DFT results

## InCuAgNi (space group Pmmm, no. 47)
SevenNet-0 (machine-learned potential) results
enthalpy of formation: 0.02 eV/atom

## Ta3NbSi4 (space group Pmm2, no. 25)
GGA-PBEsol results
DOS near EF (about ±0.2 eV): 0.359 states/eV per atom

## MnBiO2S (space group Fmm2, no. 42)
rev-vdW-DF2 results
crystal density: 7.549 g/cc
average nearest-neighbor distance: 2.156 angstrom
lattice parameter along the a axis: 8.259 angstrom
lattice parameter b: 9.336 angstrom
length of lattice vector c: 7.486 angstrom
avg. NN distance at the Mn site (5 neighbors): 2.049 angstrom

## SbS (space group P63/mmc)
GGA-PBEsol results
enthalpy of formation: -0.02 eV/atom

## Cs4TiGeCl12 (space group R-3m), at 8 GPa
GGA-PBE results
lattice parameter along the a axis: 6.707 angstrom
length of lattice vector c: 32.83 angstrom
crystal density: 4.196 g/cc
average nearest-neighbor distance: 2.545 angstrom
shortest bond length from Cl to its first coordination sphere: 2.303 angstrom
maximum distance from Cl to its first-shell neighbors: 2.328 angstrom

## BiMn2CuSe4 (space group Cm, no. 8), -1% strain applied along the [010] axis
GGA-PBEsol results
remark: doubtful: the gap is so narrow that the bands may be inverted
conduction-band effective mass: 0.76 m0

## Sn2SiGe7C10 (space group C2, no. 5), +2.25% shear deformation between [100] and [001]
GGA-PBE results
conduction-band effective mass: 0.34 m0

## Y3BiO4Se2 (space group Amm2), -1% biaxial strain in the (010) plane
revPBE results
conduction-band effective mass: 0.90 m0

## In2Al5PAs6 (space group Cm), +1.8% shear strain between [100] and [010]
GGA-PBE results
reciprocal of the direction-averaged inverse hole effective mass: 0.194 m0
E_strain: 0.719 meV atom⁻¹
shearing stress (τ): 0.518 GPa

## SnTiBa2O6 (space group P4/mmm, no. 123), (001) plane strained biaxially by +1.5%
GGA-PBEsol results
calculated band gap Eg: 1.77 eV

## GeSiO4 (space group P2_1/c, no. 14)
GGA-PBEsol results
crystal density: 5.286 g/cc
average nearest-neighbor distance: 1.787 angstrom

## Al3GaN4 (space group P-43m, no. 215), under biaxial strain of +1.6% in the (001) plane, other dimensions fixed
GGA-PBEsol results
static dielectric constant: 9.3

## α-Al2O3 (space group R-3c, no. 167)
GGA-PBE results
shear modulus (VRH average): 145.7 GPa
polycrystalline Young's modulus (Hill): 360.9 GPa
single-crystal elastic constant C11: 448.2 GPa
single-crystal elastic constant C12: 149.0 GPa
single-crystal elastic constant C13: 106.6 GPa
experiment: shear modulus = 150 GPa (α, long fibre, about 10 um diameter), Young's modulus = 370 GPa (sapphire, single crystal), C11 = 496 GPa (α, single crystal), C12 = 163 GPa (corundum, single crystal, adiabatic), C13 = 116 GPa (trigonal (rhombohedral), single crystal)

## InGa2Al2As5 (space group Cm)
HSE06@PBE results
calculated smallest valence-to-conduction band gap at the same k-point: 1.497 eV

## Al2CuPt (space group P2_1, no. 4), +1.2% shear deformation between [100] and [010]
GGA-PBE results
DOS near EF (about ±0.2 eV): 0.255 states/eV per atom

## S (space group P3221)
r2SCAN+D3(BJ) results
volume: 24.8 Å^3/atom
experiment: S (Fddd): volume = 25.32 Å³/atom (diffraction)